Formula; Space group; Case; Functional; Remark; Result; measured
Ca4 Se1 Te3; Cmmm, No. 65; -; PBEsol; -; heat of formation -1.74 eV per atom; -
LaRhGe2; Cmcm; (001) surface, 4.3 Å film; r2SCAN; -; "mean nearest-neighbour distance 2.637 Å; film thickness (nucleus to nucleus) 2.308 Å; minimum distance between any two atoms 2.444 Å"; -
Ca-Pd-Au compound Ca₃Pd₂Au₇; C2/m, No. 12; Sr_{Ca} center (20-fold site), substituted fraction x = 1/9; BEEF-vdW; -; DOS near EF (about ±0.4 eV) 0.382 states/eV per atom; -
Al6 As1 N4 P1; Cm, No. 8; -; r2SCAN; -; bulk modulus 154 GPa; -
rhombohedral double perovskite Ba₂BiTaO₆; -; Ga_{Bi} center, substituted fraction x = 1/4; HSE06; -; "calculated width of the largest electronic gap close to EF 3.299 eV; calculated E_gap (HOMO-LUMO) 3.299 eV"; Ba2BiTaO6 (R-3): band gap = 3.2 eV (film, 40 nm, optical absorption)
Au-Ag-Zn compound Au₃Ag₇Zn; P3, No. 143; neutral V_{Ag} center (next to 7 Ag, 2 Au and 2 Zn), 33-site supercell, all Δμ = 0 relative to the elemental phases; HSE06; doubtful: it includes the strain energy of another functional's geometry; energy of formation 0.68 eV; -
K1 S4 Si1 Y1; P2₁, No. 4; -; HSE06; -; average S nearest-neighbor distance 2.113 Å; -
TiAu; P4/mmm; neutral H interstitial, 32-atom cell; HLE17; -; DOS near EF (about ±0.4 eV) 1.330 states/eV per atom; -
A15 triniobium germanide; -; Ni_{Nb} center, substituted fraction x = 1/24; PET-OMat-S (machine-learned potential); -; energy of substitution 0.54 eV; -
Hf-Ag-Zn compound HfAgZn; P4/nmm, No. 129; neutral Hfᵢ center, 24-atom simulation cell; PBEsol; -; DOS near EF (about ±0.4 eV) 0.514 states/eV per atom; -
Sc-Ti-Ni compound ScTiNi; Pnma, No. 62; (001) face, 14.7 Å thick layer; HSE06; -; DOS near EF (about ±0.2 eV) 0.529 states/eV per atom; -
Fe-Sn compound Fe₃Sn; P6₃/mmc, No. 194; Si_{Sn} center, substituted fraction x = 1/6; HSE12s; doubtful: the cells may differ in a second way, such as a distortion that only some of them made, so their differences needn't come from the stated change; "net spin magnetization integrated over the cell 57.5 μB; largest local magnetic moment (spin contribution) 3.496 μB"; -
magnesium zinc oxide (Mg₅Zn₃O₈); P2/m, No. 10; neutral V_{O} center (site 4 of 4), 32-atom simulation cell; B1WC; -; "calculated width of the largest electronic gap close to EF 2.604 eV; calculated E_gap (HOMO-LUMO) 2.604 eV"; -
MnFe2Co4Pd2; P3m1; -; r2SCAN; -; "cell length a 2.666 Å; cell parameter along the c axis 18.40 Å"; -
Ca-Pd-Au-Ag compound CaPdAuAg; I4̄m2, No. 119; Co_{Au} center, substituted fraction x = 1/8; r2SCAN; -; "DOS near EF (about ±0.4 eV) 0.282 states/eV per atom; spin polarisation of the electronic states near the Fermi level -4.88 %; net spin magnetization integrated over the cell 1.883 μB; largest local magnetic moment (spin contribution) 2.026 μB"; -
Mo3 S6 Se2 Ta1; P6̄m2, No. 187; Cl_{S} center (site 3 of 3), substituted fraction x = 1/18; r2SCAN+SOC; -; DOS near EF (about ±0.4 eV) 0.333 states/eV per atom; -
Ba6 S1 Se5; C2/m, No. 12; Te_{Se} center (site 2 of 3), substituted fraction x = 1/15; r2SCAN; -; "cell length a 8.127 Å; cell parameter along the b axis 14.07 Å; cell parameter along the c axis 8.130 Å; average distance from the dopant site to its 6 nearest neighbors 3.418 Å; change in cell volume per atom 1.153 %"; -
F7 I1 Pb4; Cmcm, No. 63; -; r2SCAN; -; "cell length a 6.094 Å; cell parameter along the b axis 24.97 Å; cell parameter along the c axis 6.017 Å"; a = 6.07, c = 25.077 Å (orthorhombic low-temperature ferroelastic phase, Bmmb, 296 K, Bmmb setting, single crystal X-ray diffraction, on the paper's own axes)
ytterbium nickel borocarbide; I4/mmm, No. 139; (100) face, 3.5 Å thick layer; PBEsol; -; γ_surf 2.31 J m⁻²; -
F2 Nb1 S2; P1̄, No. 2; neutral V_{F} center (site 1 of 2), 30-atom simulation cell; rVV10; -; "net spin magnetization integrated over the cell 1 μB; largest local magnetic moment (spin contribution) 0.313 μB"; -
B1 F1 S1; Amm2, No. 38; neutral Liᵢ center, 24-atom simulation cell; LDA; doubtful; "net spin magnetization integrated over the cell 0.000 μB; largest local magnetic moment (spin contribution) 0.000 μB"; -
Ta2NbVN4; Pmm2; P substituting for N (next to 1 Nb, 3 Ta and 2 V), 1 in 16; HSE06; -; DOS near EF (about ±0.4 eV) 0.048 states/eV per atom; -
neodymium scandium germanide (NdScGe); I4/mmm, No. 139; -; r2SCAN; -; "DOS near EF (about ±0.2 eV) 0.867 states/eV per atom; spin polarisation of the electronic states near the Fermi level 78.81 %; largest local magnetic moment (spin contribution) 3.435 μB"; -
paraelectric barium aluminum oxide; -; Pb_{Al} center, 25% Pb-doped; DD-r2SCANH; doubtful; calculated width of the largest electronic gap close to EF 2.722 eV; undoped BaAl2O4 (P63): band gap = 5.8 eV (approximate)
yttrium platinum arsenide (Y₂PtAs₂); -; (11-20) film, thickness ≈ 8 Å, indices referred to the ordered cell; HISS; -; calculated direct gap Eg,dir 0.524 eV; -
indium gallium antimonide (In₂Ga₃Sb₅); I4̄m2, No. 119; (100) face, 4.4 Å thick layer; HSE06; -; "mean nearest-neighbour distance 2.669 Å; film thickness (nucleus to nucleus) 3.266 Å; minimum distance between any two atoms 2.608 Å"; -
As3 Ga1 In3 P1; P3m1, No. 156; (112̄0) face, 10.5 Å thick layer; HISS; -; calculated direct gap Eg,dir 1.893 eV; -
magnesium lead sulfide (Mg₃Pb₅S₈); Amm2, No. 38; neutral V_{S} center (site 2 of 6), 32-site supercell, all Δμ = 0 relative to the elemental phases; LDA; doubtful: it includes the strain energy of another functional's geometry; energy of formation 2.80 eV; -
Ge1 Si5 Ti3; C2, No. 5; -; HISS; -; atomic volume 14.0 Å³/atom; -
La-Pd-Ag compound La₄Pd₃Ag; Pmm2, No. 25; Li_{Pd} center (site 1 of 3), substituted fraction x = 1/12; PBEsol; -; DOS near EF (about ±0.4 eV) 0.879 states/eV per atom; -
TiCrAlC; P-6m2; neutral Al-on-Cr antisite, 32-atom cell, from the pure elements; PBEsol; doubtful: the cells may be in different spin or electronic states, so their differences needn't come from the stated change; energy of formation 0.92 eV; -
Ag7Zn2Ga2; Imm2; (010) surface, 5.9 Å film; BLYP; -; calculated energy band gap 0.00 eV; -